Calculations on beta′-AgZn (No. 221) with DFT-PBE yield a DOS within ~0.2 eV of EF of 0.250 states/eV per atom and a ⟨vF⟩ of 14.02 10⁵ m/s.
As measured, LiZnPS4 (I-4) at ambient pressure has a volume of 20.96 Å³/atom (diffraction). Calculations on LiZnPS4 (No. 82) (at 1 GPa) with PET-OMat-S (machine-learned potential) yield an atomic volume of 21 A^3/atom.
Calculations on Ag2ZnMn3O8 (No. 166) with PBE+U yield a largest atomic spin magnetic moment of 3.410 μB.
Calculations on Pb3SiGe4 (No. 156) with DFT-PBEsol yield a DOS within ~0.2 eV of EF of 0.158 states/eV per atom.